Ag6Mo2O7ClF3 (P3m1): theory against experiment

Volume
- calculated, r²SCAN: 14.92 Å³/atom
- expt.: 14.97 Å³/atom (diffraction)

Lattice constant a
- calculated, PBEsol: 7.408 Å
- calculated, r²SCAN: 7.443 Å
- expt.: 7.449 Å (diffraction)

Lattice constant c
- calculated, PBEsol: 5.785 Å
- calculated, r²SCAN: 5.909 Å
- expt.: 5.919 Å (diffraction)